DFT results

When Cd₃In (Pm-3m) is calculated with WC, the volume is 22.1 Å³/atom.
We ran HSE06+D3(BJ) on LaIBr (P2₁/m) and found that its volume is 34.2 Å³/atom.
We ran SOGGA on Cd₂Zn₃Se₃Te₂ (R3m) (at 1 GPa) and found that its volume is 26.1 Å³/atom.
When Fe₃Sn₂ (R-3m) (at 1.5 GPa) is calculated with SevenNet-l3i5 (machine-learned potential), the volume is 16.0 Å³/atom.
We ran rSCAN on CsKCd₂As₂ (P3m1) and found that its volume is 35.7 Å³/atom.
When Ca₂Ir₂Al (Immm) (+1.5% uniaxial deformation along [001]) is calculated with MACE-MPA-0 (machine-learned potential), the volume is 20.9 Å³/atom.
We ran GGA-PBEsol on Fr₉Bi₂Sb (Immm) (under biaxial strain of -1.5% in the (010) plane) and found that its volume is 50.5 Å³/atom.
We ran HSE on Sn₃Si₃N₈ (C2) (+1.5% uniaxial deformation along [001]) and found that its volume is 12.0 Å³/atom.
When In₂SbAs (P-6m2) (at 1 GPa) is calculated with PET-MAD-S 1.6 (machine-learned potential), the volume is 25.3 Å³/atom.
When Zr₂AlC MAX phase is calculated with GGA-PBEsol, the volume is 17.0 Å³/atom.
We ran MACE-MPA-0 (machine-learned potential) on Cs₂CrF₄ (I4/mmm) (remark: not the ground state) and found that its volume is 20.8 Å³/atom.
We ran GGA-PBEsol on CsLaSn₂O₆ (P4/mmm) (-0.5% uniaxial deformation along [001]) and found that its volume is 13.8 Å³/atom.
We ran GGA-PBEsol on CoPdO₃ (R3) (R3 configuration, 62% heteroatomic pairs) and found that its volume is 9.7 Å³/atom.
When La₄BiAs₂Te (P2/m) is calculated with PET-MAD-S 1.6 (machine-learned potential), the volume is 32.4 Å³/atom.
We ran MS1 on Na₂TlAsO₄ (I-42m) and found that its volume is 15.9 Å³/atom.
When tetragonal germanium disulphide (I-42d) is calculated with HSE, the volume is 24.6 Å³/atom. In experiments on it, the volume is 22.88 Å³/atom (diffraction).
When Zn₂HgTe₃ (P1) (+2.4% uniaxial deformation along [001]) is calculated with GGA-PBEsol, the volume is 27.0 Å³/atom.
When V7Mo2 (C2/m) is calculated with optB88-vdW, the volume is 13.9 Å³/atom.
We ran optPBE-vdW on Mn₅Fe₄Ni (P4/mmm) and found that its volume is 11.4 Å³/atom.
We ran MEAM (force field) on FeCo₈ (I4/mmm) (+0.8% uniaxial deformation along [100]) and found that its volume is 11.2 Å³/atom.
We ran GGA-PBEsol on AgCd2AlSe4 (Cm) (+3% uniaxial strain along [100]) and found that its volume is 26.3 Å³/atom.
When Cd₅S₃Te₂ (Imm2) (under biaxial strain of -0.75% in the (010) plane) is calculated with PET-OMat-S (machine-learned potential), the volume is 29.6 Å³/atom.
We ran GGA-PBEsol on TlInSe (C2/m) and found that its volume is 28.6 Å³/atom.
When Sn₇Si₂C₃ (Cm) is calculated with MACE-MPA-0 (machine-learned potential), the volume is 22.5 Å³/atom.
We ran r²SCAN on Ti₆CSe₂ (C2/m) (under biaxial strain of -3.6% in the (001) plane) and found that its volume is 14.3 Å³/atom.
When In3B2N5 (C2/m) is calculated with GGA-PBEsol, the volume is 11.8 Å³/atom.
We ran r2SCAN+rVV10 on Sn₂TeSe₆ (C2/m) and found that its volume is 27.0 Å³/atom.
We ran optPBE-vdW on PtPdCdIn (Pmmm) and found that its volume is 18.1 Å³/atom.
We ran GGA-PBEsol on U₄Ir₄TlIn (P4/m) and found that its volume is 20.1 Å³/atom.
We ran HSEsol on Cu12In3Sn (P4/mmm) and found that its volume is 13.7 Å³/atom.
When In₂TaNbO₈ (P2) is calculated with MACE-MPA-0+D3(BJ) (machine-learned potential), the volume is 12.4 Å³/atom.
We ran r2SCAN+D3(BJ) on C₃H₃BrN₂O₃ (P2₁/m) (under biaxial strain of +1% in the (100) plane) and found that its volume is 11.9 Å³/atom.